DFT results

| compound | space group | system | lab value | method | remark | calculated bandgap energy [eV] |
|---|---|---|---|---|---|---|
| BiNbO4 | Pnna | - | optical gap = 3.08 eV (at an unstated temperature, by diffuse reflectance, on a polycrystal) | HSE06 | - | 4.35 |
| Cs4PrDy2BiSeS7 | Cm | - | - | r²SCAN | 4f levels left out | 2.42 |
| AgCuInGaTe$_{4}$ | I$\bar{4}$ | - | - | HSE06 | - | 1.11 |
| SiTe$_{2}$ | I$\bar{4}$2d | - | - | HSE06 | - | 1.56 |
| ZrNi$_{2}$Be$_{3}$ | P6/mmm | - | - | r2SCAN+rVV10 | - | 0.00 |
| Cs$_{2}$VSe$_{3}$ | C2/m | - | - | HSE06 | - | 2.32 |
| MgAgAs-type TiPtGe | - | - | - | HSE06 | - | 1.63 |
| SrBi$_{4}$Ta$_{2}$O$_{11}$Te | Pmc2$_{1}$ | - | - | r²SCAN | - | 0.61 |
| La3Au3BiSb3 | R3c | - | - | HSE06 | - | 0.88 |
| LaBO3 | Cc | - | - | HSE06 | - | 6.17 |
| V$_{5}$NiSi$_{2}$ | P$\bar{4}$m2 | - | - | r²SCAN | - | 0.00 |
| Ga$_{3}$AsP$_{3}$H$_{3}$ | Cmc2$_{1}$ | spin polarization neglected | - | HSEsol | - | 1.65 |
| Rb6Si8O19 | C2 | - | - | HSE06 | - | 5.31 |
| La$_{2}$Ga$_{3}$AlN$_{6}$ | P1 | - | - | PBEsol | - | 1.68 |
| TlBaPbBiAsF5 | R3m | - | - | HSE06 | - | 0.97 |
| Y$_{2}$MnO$_{5}$ | C2/m | - | - | PBEsol | - | 1.43 |
| CsPrGaPS$_{2}$ | Cmcm | - | - | HSE06 | 4f levels left out | 2.10 |
| MgZnNbO$_{2}$F$_{3}$ | Pmn2$_{1}$ | - | - | HSE06 | - | 2.29 |
| PbRe2O8 | P-3m1 | - | - | HSE06 | - | 5.07 |
| gamma-MoC | - | - | MoC (phase not stated): band gap = 0 eV (a metal, no gap) | r²SCAN | - | 0.00 |
| KLiTe | P63/mmc | - | - | HSE06+D3 | - | 3.55 |
| BeHfN2 | P3m1 | - | - | DD-RSH-CAM with spin-orbit coupling | - | 3.33 |
| Na$_{2}$AlNbO$_{5}$ | Cc | - | - | HSE06 | - | 4.28 |
| Tl5VO5 | P1 | - | - | DD-r2SCANH with spin-orbit coupling | - | 2.20 |